BSi2As (space group I-42d), +0.75% biaxial strain in the (001) plane by r2SCAN meta-GGA -> volume 16.4 Å³/atom
CaGa2Se4 (calcium selenogallate) (space group #111) by r2SCAN meta-GGA -> volume 29.0 Å³/atom; vs observed: CaGa2Se4 (Fddd): volume = 25.00 Å³/atom (diffraction)
orthorhombic gallium(III) selenide by r2SCAN meta-GGA -> elastic Debye temperature 235.6 K
Fe5Hf (space group #216) by r2SCAN meta-GGA -> net moment 1.95 μB/atom
SnAg2MgS4 (space group #111), under biaxial strain of -3% in the (001) plane, other dimensions fixed by SOGGA -> theoretical smallest direct gap 0.537 eV
BiBa4AsO8 (space group #65), -1.5% [100] uniaxial strain by MACE-MPA-0 (machine-learned potential) (remark: without LO-TO splitting) -> top optical phonon 617 cm-1
CuAuSn (space group F-43m) by DFT-LDA -> bulk modulus 119 GPa
Au2ThCs2Se4 (space group #12) by PET-MAD-S 1.6 (machine-learned potential) -> shear modulus (Hill average) 10.09 GPa, Young's modulus (Hill average) 26.05 GPa, Poisson's ratio (Hill average) 0.291, longitudinal speed of sound in a polycrystal 2.265 km/s, transverse speed of sound in a polycrystal 1.230 km/s, elastic Debye temperature 126.8 K
Lu2B (space group #225) by SevenNet-l3i5 (machine-learned potential) -> bulk modulus 86 GPa
In2Cu3Ge (space group #191) by r2SCAN meta-GGA -> lowest optical phonon at the zone centre (negative if imaginary) 74.46 cm⁻¹
Ga2ZnAuLa (space group #119) by PET-OMat-S (machine-learned potential) -> elastic constant C44 39.96 GPa, Poisson's ratio (Hill average) 0.311, longitudinal speed of sound in a polycrystal 3.750 km/s, transverse speed of sound in a polycrystal 1.965 km/s, elastic Debye temperature 238.4 K
MoNbW8 (space group #2) by HSE06 hybrid DFT -> energy of formation -0.03 eV/atom